First-principles data

cubic ScRhZn4 (space group F-43m) was studied in DFT (LDA) (remark: doubtful: it includes the strain energy of another functional's geometry), where its ΔEf equals -0.52 eV atom⁻¹.

tetragonal BaLiMg2 (space group P4/mmm) was studied in DFT-HSE06, where its ΔEf equals 0.17 eV atom⁻¹.

rhombohedral YSc2AlN4 (space group R3m) was studied in LAK (remark: doubtful: it includes the strain energy of another functional's geometry), where its ΔEf equals -1.72 eV atom⁻¹.

Within DFT-PBEsol, Zr4Au3In (space group P4/mmm) is found to have a ΔEf of -0.51 eV atom⁻¹.

orthorhombic PrNiB2 (space group Amm2) was studied in MS-B86bl (remark: not the ground state), where its ΔEf equals -0.27 eV atom⁻¹.

cubic Zn2Si (space group Fm-3m) was studied in vdW-DF2, where its ΔEf equals 0.18 eV atom⁻¹.

orthorhombic Li2BaGeSe2S2 (space group Fmm2) was studied in PET-OMAD-S (machine-learned potential), where its ΔEf equals -1.22 eV atom⁻¹.

hexagonal Zr2W3N5 (space group P-6m2) was studied in SCAN, where its ΔEf equals -0.82 eV atom⁻¹.

Within DFT-r2SCAN, monoclinic ZrMnAu4 (space group C2/m) is found to have a ΔEf of -0.48 eV atom⁻¹.

Within DFT-PBEsol, rhombohedral InGa2AlP4 (space group R3m) is found to have a ΔEf of -0.38 eV atom⁻¹.

stannite-type Cu2ZnGeS4 was studied in DFT-HSE06, where its ΔEf equals -0.59 eV atom⁻¹.

Hg4SnS4Te (space group R3m) was studied in optB86b-vdW (remark: doubtful: it includes the strain energy of another functional's geometry), where its ΔEf equals -0.17 eV atom⁻¹.

Within PET-OMat-S (machine-learned potential), tetragonal HfTi5N6 (space group P4/mmm) is found to have a ΔEf of -1.77 eV atom⁻¹.

monoclinic Sr2Zn2In2CdGa3 (space group C2) was studied in DFT-PBEsol, where its ΔEf equals -0.34 eV atom⁻¹.

Within PET-OMAD-S+D3(BJ) (machine-learned potential), monoclinic Li2BaCdSb2 (space group C2/m) is found to have a ΔEf of -0.71 eV atom⁻¹.

Within DFT (LDA), orthorhombic CsRbCaFI3 (space group Imm2) is found to have a ΔEf of -2.31 eV atom⁻¹.

Within DFT (LDA), Ni2CuAl (space group P4/mmm) is found to have a ΔEf of -0.44 eV atom⁻¹. Measurements on Ni2CuAl (alloy, Pm-3m) find a formation enthalpy of -155.6 kJ/mol (high-temperature direct reaction calorimetry).

orthorhombic Ta4CoCuAl4 (space group Amm2) was studied in DFT-PBEsol, where its ΔEf equals -0.23 eV atom⁻¹.

Sc2SiO5 (space group Cmc21) was studied in TM (remark: doubtful: it includes the strain energy of another functional's geometry), where its ΔEf equals -3.28 eV atom⁻¹.

orthorhombic Pt2InZn (space group Pmmm) was studied in DFT-PBEsol, where its ΔEf equals -0.46 eV atom⁻¹.

Within DFT-PBEsol, tetragonal AuInI4 (space group I-4) is found to have a ΔEf of -0.49 eV atom⁻¹.

tetragonal FePt3 (space group P4/mmm) was studied in DFT-HSE06, where its ΔEf equals -0.46 eV atom⁻¹. Experimentally, FePt3 (Pm-3m) has a formation enthalpy of -82.78 kJ/mol (high-temperature direct synthesis calorimetry).

monoclinic Cu3AsS2Se2 (space group C2) was studied in DFT-HSE06, where its ΔEf equals -0.27 eV atom⁻¹.

tetragonal BaCaZn (space group I4mm) was studied in DFT-PBEsol, where its ΔEf equals -0.12 eV atom⁻¹.